Benchmark for EuB2S4 (P21/c)

Volume
- calculated, PBE+U: 19.08 Å³/atom
- calculated, r2SCAN: 18.56 Å³/atom
- measured: 18.42 Å³/atom (diffraction)